We ran GGA-PBEsol on Zr3PdNi3As4 (Pm) and found that its volume is 16 Å³/atom.
We ran SevenNet-0 (machine-learned potential) on ordered HgS0.25Se0.5Te0.25 (R3m, No. 160) (+1.5% biaxial strain in the (10-10) plane) and found that its volume is 32 Å³/atom.
We ran WC on hcp zinc metal (P6_3/mmc, No. 194) and found that its volume is 14 Å³/atom. Measurements on Zn (P63/mmc) find a volume of 15.21 Å³/atom (diffraction).
When the hafnium zirconium sulfide Hf5ZrS3 (R3, No. 146) is calculated with HISS, the volume is 19 Å³/atom.
We ran r²SCAN+D3(BJ) on Ta3TiSSe7 (Pm, No. 6) and found that its volume is 22 Å³/atom.
We ran r²SCAN on AlCuSSe (I2_12_12_1, No. 24) (+2% biaxial strain in the (010) plane) and found that its volume is 20 Å³/atom.
When A15 IrTi3 (Pm-3n, No. 223) is calculated with GGA-PBEsol, the volume is 15 Å³/atom. When it is measured, the volume is 15.71 Å³/atom (diffraction).
When H8TiN2F6 (P-3m1, No. 164) is calculated with DFT-LDA, the volume is 7 Å³/atom. As measured, it has a volume of 8.39 Å³/atom (diffraction).
We ran HISS+SOC on orthorhombic tungsten monoboride (+0.8% uniaxial strain along [010]) and found that its volume is 10 Å³/atom. Experiment gives unstrained WB (I41/amd) a volume of 10.27 Å³/atom (diffraction).
We ran GGA-PBEsol on YLuAl2O6 (P-3m1) and found that its volume is 12 Å³/atom.
We ran GGA-PBEsol on Zn2NiIr2Zr3Mg (Amm2, No. 38) and found that its volume is 17 Å³/atom.
We ran GGA-PBEsol on GeSe2 (germanium(IV) selenide) (I-42d, No. 122) (-1.5% biaxial strain in the (110) plane) and found that its volume is 26 Å³/atom.
We ran MACE-MPA-0 (machine-learned potential) on LaInGe2O7 (C2/m, No. 12) and found that its volume is 14 Å³/atom.
When full-Heusler Co2MnGe (-2% biaxial strain in the (111) plane) is calculated with SevenNet-0 (machine-learned potential), the volume is 12 Å³/atom.
When the Ti-W-Al-Cu compound Ti2W10Al3Cu (Fmm2, No. 42) (+1.5% biaxial strain in the (001) plane) is calculated with HSE, the volume is 16 Å³/atom.
When the Co-Mo-Ru compound CoMo2Ru3 (P-6m2, No. 187) is calculated with r²SCAN, the volume is 14 Å³/atom.
We ran PET-OMat-S (machine-learned potential) on Pd6Si (P4/mmm) (at 2 GPa) and found that its volume is 15 Å³/atom.
When TiAu4Zn3 (Cmmm) is calculated with GGA-PBEsol, the volume is 16 Å³/atom.
When the Li-Mg-Al compound Li3MgAl4 (P-4m2, No. 115) is calculated with r²SCAN, the volume is 17 Å³/atom.
When YScCO (P63mc) is calculated with AM05, the volume is 15 Å³/atom.
We ran rev-vdW-DF2 on alpha-SnSe (Pnma) and found that its volume is 27 Å³/atom. When SnSe (Fm-3m) is measured, the volume is 27.27 Å³/atom (diffraction).
When Cu3SbSe4 (Fmm2, No. 42) is calculated with r²SCAN, the volume is 23 Å³/atom. Measurements on Cu3SbSe4 (I-42m) find a volume of 22.59 Å³/atom (diffraction).
We ran HSEsol on the Mo-Ir-Rh-Co compound Mo4IrRhCo2 (P4/mmm, No. 123) and found that its volume is 13 Å³/atom.
When the lutetium tin selenide Lu2SnSe (R-3m, No. 166) is calculated with PET-OMat-S (machine-learned potential), the volume is 26 Å³/atom.
We ran GGA-PBEsol on Pd2MnGa (Fm-3m) and found that its volume is 14 Å³/atom.
When CdAs2 (cadmium diarsenide) (I4_122, No. 98) (-1% biaxial strain in the (110) plane) is calculated with SevenNet-l3i5+D3(BJ) (machine-learned potential), the volume is 25 Å³/atom.
When In3PAs2 (Imm2, No. 44) (-0.8% biaxial strain in the (001) plane) is calculated with GGA-PBEsol, the volume is 27 Å³/atom.
When the Ag-Zn-Bi compound AgZnBi (C2/m, No. 12) (-1.2% biaxial strain in the (010) plane) is calculated with PET-OMat-S (machine-learned potential), the volume is 23 Å³/atom.
We ran GGA-PBEsol on the Ru-Cu-Al compound RuCu3Al3 (R3m, No. 160) and found that its volume is 13 Å³/atom.
We ran TM on D022 Pd3Nb (I4/mmm, No. 139) (+2.4% biaxial strain in the (001) plane) and found that its volume is 15 Å³/atom. In the lab, unstrained Pd3Nb (I4/mmm) shows a volume of 15.01 Å³/atom (diffraction).
We ran DFT-LDA on CoRuIrMgC (Pmmm, No. 47) and found that its volume is 12 Å³/atom.
When ZnPb3SSe3 (Amm2, No. 38) (at 1.5 GPa) is calculated with PET-OMat-S (machine-learned potential), the volume is 28 Å³/atom.